Crystal	Space group	Case	Method	Remark	Result	lab value
tetragonal FePt5Zn4	#123	(110) slab, 7.9 Å thin film	r2SCAN+rVV10	-	net magnetic moment μ 0.37 μ_B/atom	-
YLuO3	R-3	(10-11) surface, 9.3 Å film	r2SCAN+SOC	-	conduction band minimum below the vacuum level 1.52 eV	-
chalcopyrite CuBS2	-	rhodium substitutional on copper, 1-in-8 replacement	DD-r2SCANH	doubtful	theoretical maximum bandgap in the neighbourhood of the Fermi energy 1.128 eV	undoped CuBS2 (I-42d): band gap 3.61 eV (powder, UV-Vis diffuse reflectance)
tetragonal Ag2ClBr	#122	(110) slab, 8.5 Å thin film	PBEsol	-	ionization potential 6.39 eV	-
rhombohedral In5NP2Sb2	#160	(11-20) slab, 4.2 Å thin film	rev-vdW-DF2	-	conduction band minimum below the vacuum level 3.92 eV	-
rhombohedral BaCuZn2	#166	-	PET-OMAD-S (machine-learned potential)	-	VRH shear modulus G 18.21 GPa; Young's modulus (Voigt–Reuss–Hill average) 48.33 GPa; elastic constant C11 106.2 GPa; elastic constant C12 43.46 GPa; elastic constant C13 17.18 GPa; elastic constant C33 69.44 GPa	-
orthorhombic TaW5Mo6	#71	neutral tungsten vacancy defect (site 1 of 3), 24-atom simulation cell	OFR2	-	near-Fermi-level density of states (DOS, window half-width ≈ 0.4 eV) 0.621 states/eV per atom	-
tetragonal GaAl3N4	#115	neutral nitrogen vacancy defect (next to 2 Al and 2 Ga), 32-atom simulation cell	TM	doubtful	total spin moment m_s of the cell 0.001 Bohr magnetons; maximum spin magnetic moment on a single atom 0.000 Bohr magnetons	-